First-principles data

Rb3VO4 (space group I-42m)
functional: r2SCAN
crystallographic density Dx: 3.407 g/cm³
average nearest-neighbor distance ⟨dNN⟩: 2.120 Å
lattice parameter a: 5.836 Å
lattice parameter c: 10.63 Å
mean bond length between the Rb site and its 4 nearest neighbours: 2.786 Å

HgAg2GeTeS3 (space group #8)
functional: HSE06
formation energy referenced to the I-42m phases of Ag2HgGeS4 and Ag2HgGeTe4: 16.08 meV per atom

InLaF6 (space group #225)
functional: PBEsol
average high-frequency dielectric constant: 2.058
directionally averaged long-wavelength refractive index: 1.435
ne − no: 0.000

SiP (space group #12)
functional: RS-DDH
calculated Eg (direct): 1.702 eV
experiment: SiP (Cmc21): band gap = 1.71 eV